NaH₂N [#82], at 2 GPa
functional: PET-OMat-S (machine-learned potential)
volume per atom: 11.3 A^3/atom
lab value: NaH2N (Fddd) at ambient pressure: volume 11.79 Å³/atom (diffraction)

ZnSe (zinc selenide) [#180]
functional: SCAN
volume per atom: 20.4 A^3/atom
lab value: ZnSe (F-43m): volume 22.55 Å³/atom (diffraction)

Cd₃S₂Se [#8]
functional: DFT (LDA)
volume per atom: 25.4 A^3/atom

ZnS [P63mc], -1.6% biaxial strain in the (0001) plane
functional: PET-MAD-S 1.6+D3(BJ) (machine-learned potential)
volume per atom: 18.9 A^3/atom
lab value: unstrained ZnS (16-layer polytype, P63mc): volume 19.78 Å³/atom (diffraction)

InAs [Pa-3]
functional: RPBE
volume per atom: 27.7 A^3/atom
lab value: InAs (F-43m): volume 27.79 Å³/atom (diffraction)

BaZrO₂Se [#123], at 2.5 GPa
functional: DFT-PBEsol
volume per atom: 18.8 A^3/atom

Mg₂Pt₃O₈ [#166], +1% biaxial strain in the (10-10) plane
functional: DFT-PBEsol
volume per atom: 11.9 A^3/atom

CdZn₂Te₃ [#156], +2% uniaxial strain along [1-100]
functional: DFT-PBE
volume per atom: 31.9 A^3/atom

GeSi₅C₆ [#156]
functional: DFT-PBE
volume per atom: 10.8 A^3/atom

LiAuCl2 [P4/mmm]
functional: PET-OMat-S (machine-learned potential)
volume per atom: 18.9 A^3/atom

Nb₂TiVSi₄ [#25], -1.2% uniaxial strain along [100]
functional: DFT-PBEsol
volume per atom: 14.7 A^3/atom

ZnLu₂O₄ [#139]
functional: MACE-MPA-0 (machine-learned potential)
volume per atom: 12.0 A^3/atom

HfZrSn₂S₈ [#12]
functional: DFT-PBE
volume per atom: 24.2 A^3/atom

HfSi2N4 [I-42d]
functional: DFT-PBE
volume per atom: 10.6 A^3/atom

Pt6TiSi2 [P-6], -2% biaxial strain in the (0001) plane
functional: DFT-r2SCAN
volume per atom: 14.9 A^3/atom

GaAlAsSb [#156], at 4 GPa
functional: CHGNet 0.3.0 (machine-learned potential)
volume per atom: 24.5 A^3/atom

TiNb₃C₂N₂ [#156]
functional: DFT-r2SCAN
volume per atom: 11.0 A^3/atom

zinc-blende InSb [F-43m], -2% biaxial strain in the (111) plane
functional: DFT-PBEsol
volume per atom: 33.6 A^3/atom
lab value: unstrained InSb (F-43m): volume 33.98 Å³/atom (diffraction)

In₂Si₂O₇ (indium disilicate) [#12], +2% biaxial strain in the (001) plane
functional: DFT-PBEsol
volume per atom: 12.3 A^3/atom
lab value: unstrained In2Si2O7 (C2/m): volume 11.89 Å³/atom (300 K, diffraction)

Ag4GeSiSb4 [Amm2]
functional: DFT-PBEsol
volume per atom: 23.1 A^3/atom

NaIO₂F₂ [#63]
functional: vdW-DF2
volume per atom: 16.2 A^3/atom
lab value: volume 15.43 Å³/atom (293 K, diffraction)

AlB₃As₄ [#44]
functional: DFT (LDA)
volume per atom: 19.0 A^3/atom

wurtzite SiGe [#186], -1.2% uniaxial strain along [0001]
functional: MACE-MPA-0 (machine-learned potential)
volume per atom: 21.7 A^3/atom

Sr3LaTaAl3O12 [Amm2]
functional: DFT-PBEsol
volume per atom: 11.4 A^3/atom

Ta10Ge5Si [Fmm2]
functional: DFT-PBEsol
volume per atom: 16.2 A^3/atom

Mn₂Cu₃Ni₃ [#115]
functional: MACE-MPA-0 (machine-learned potential)
volume per atom: 12.1 A^3/atom

BaSrTi₂O₆ (BST50) [#225]
functional: DFT-PBE
volume per atom: 12.7 A^3/atom

W3Hf4MoSi8 [Pm]
functional: DFT (LDA)
volume per atom: 15.0 A^3/atom

In₈Te₃Se₃S₂ [#6]
functional: DFT (LDA)
volume per atom: 29.4 A^3/atom

Al (aluminum) [#225], at 1.5 GPa
functional: EAM (force field)
volume per atom: 16.3 A^3/atom
lab value: Al (Fm-3m) at ambient pressure: volume 16.60 Å³/atom (diffraction)

CoNiSi₄ [#166], +1.5% uniaxial strain along [11-20]
functional: GFN1-xTB (tight binding)
volume per atom: 14.2 A^3/atom

CoAl [P-6m2]
functional: EAM (force field)
remark: doubtful: it relaxed to a cell whose proportions differ from the given one's by over 8%
volume per atom: 13.5 A^3/atom